monoclinic Al18Ni9Mn8W (C2/m, #12) / r2SCAN meta-GGA / atomic volume: 12.8 Å³/atom
monoclinic NiCd2TeO6 (P21/c, #14) / r2SCAN+rVV10 / atomic volume: 11.3 Å³/atom
Fe4Ta2O9 (P-1) / r2SCAN meta-GGA / atomic volume: 11.1 Å³/atom
tetragonal GaN5O14 (I-4, #82) / HSE06+D3 / atomic volume: 13.1 Å³/atom [measured: GaN5O14 (C2): volume 12.78 Å³/atom (173 K, diffraction)]